DFT results

Q: What does PBEsol give for SrSbAsO6 (P312)?
A: The electron effective mass is 0.41 m0.

Q: What does PET-OMAD-S (machine-learned potential) give for TiPt3Al5 (Imm2) (uniaxial [100] strain of +1%)?
A: The E_strain is 0.563 meV/atom and the σ_uniaxial (tensile > 0) is 1.083 GPa.

Task: estimate the SevenNet-0 (machine-learned potential) result for BAl4NAs4 (Imm2) (remark: without LO-TO splitting).
Answer: highest Γ-point phonon frequency 634 1/cm

Q: What does TASK give for ZnMoF6 (P4/mmm) (33% unlike-species pairs, P4/mmm ordering)?
A: The magnetic moment per atom is 0.27 μB/atom.

Task: estimate the PBEsol+SOC result for InAl5P2As4 (P3m1).
Answer: hole effective mass (harmonic mean over directions) 0.239 m0

Task: estimate the HSE06+D3 result for C7H7NO3S (P-1).
Answer: length of lattice vector a 6.130 Å, length of lattice vector b 7.813 Å, lattice parameter c 8.007 Å, ρ_calc 1.610 g/cm^3 and average nearest-neighbor distance 1.179 Å
In the lab, it shows a = 6.152, b = 7.855, c = 7.994 Å (single crystal, 120 K, single-crystal X-ray diffraction, on the paper's own axes).

Task: estimate the PBEsol result for Bi2Ge2S7 (C2/m).
Answer: theoretical E_gap 0.45 eV

Q: What does r2SCAN give for Nb2WMoO8 (Cmmm)?
A: The ρ_calc is 7.094 g/cm^3, the average nearest-neighbor distance is 1.996 Å, the length of lattice vector a is 6.914 Å, the length of lattice vector b is 6.939 Å, the lattice parameter c is 5.792 Å and the mean distance d_avg of the 6 nearest atoms from the Mo site is 2.088 Å.

Q: What does SCAN give for ZrRhAl5 (P4/mmm) ((100) plane strained biaxially by -2.4%, remaining dimensions unchanged)?
A: The theoretical E_gap is 0.00 eV.

Q: What does PET-OMat-S (machine-learned potential) give for Hf3Sn (Pm-3n)?
A: The formation energy is -0.21 eV/atom.

Task: estimate the r2SCAN result for Ca2OS (I-42d).
Answer: volume 20.6 Å³/atom

Q: What does MACE-MPA-0 (machine-learned potential) give for Ba2MnSeO6 (P4/mmm) (remark: not the ground state)?
A: The arithmetic mean of the Voigt and Reuss shear moduli is 69.07 GPa, the VRH Young's modulus is 170.3 GPa, the c11 is 206.7 GPa, the c12 is 79.30 GPa, the c13 is 65.64 GPa and the c33 is 141.6 GPa.

Q: What does rVV10 give for C6H8S4 (P1) (under 4 GPa pressure) (remark: doubtful)?
A: The hole effective mass (harmonic mean over directions) is 2.079 m0.

Task: estimate the HSE06+D3(BJ) result for Sn2PtS6 (P-3m1).
Answer: theoretical minimum vertical band gap 2.354 eV and hole effective mass (harmonic mean over directions) 1.312 m0

Task: estimate the DD-RSH-CAM result for AsF3 (Ama2).
Answer: theoretical E_gap 9.69 eV

Q: What does HSE06 give for Ca2SnO4 (Pbam) (+1% equibiaxial strain in (100))?
A: The maximum first-shell bond length around tin is 2.149 Å and the out-of-plane strain normal to (100) is -0.566 %.